| crystal | space group | case | theory | remark | volume per atom [Å³/atom] | experimental value |
|---|---|---|---|---|---|---|
| AuBSi | P6_3/mmc | - | MACE-MPA-0 (machine-learned potential) | doubtful: it relaxed to a cell whose proportions differ from the given one's by over 8% | 14 | - |
| Mo3ReS5Se3 | Pm | uniaxial [010] strain of -1% | PBE+D3(BJ) | - | 18 | - |
| Co2NiCu | R3m | - | EAM (force field) | - | 11 | - |
| Al6NAs5 | P3m1 | - | PET-OMat-S (machine-learned potential) | - | 21 | - |
| NiO | P4_2/mmc | - | PBEsol | - | 10 | NiO (Fm-3m): volume = 9.11 Å³/atom (diffraction) |
| alpha-quartz SiO2 | P3_221 | - | RPBE | - | 14 | volume = 13.03 Å³/atom (diffraction) |
| Sb2Te3 | R-3m | under biaxial strain of +3% in the (0001) plane | PET-MAD-S 1.6+D3(BJ) (machine-learned potential) | - | 34 | unstrained Sb2Te3 (R-3m): volume = 31.97 Å³/atom (302 K, diffraction) |
| RbNi2As2 | I4/mmm | - | PBE | - | 22 | - |
| NbWGeSi3 | Cm | - | LAK | - | 15 | - |
| CsLaTe2 | R-3m | - | LDA | - | 41 | - |
| CsKO | F-43m | under biaxial strain of +0.8% in the (111) plane | PBE | - | 27 | - |
| antifluorite Mg2Pb | - | uniaxial [001] strain of +3% | PBE | - | 28 | unstrained Mg2Pb (Fm-3m): volume = 26.38 Å³/atom (293 K, diffraction) |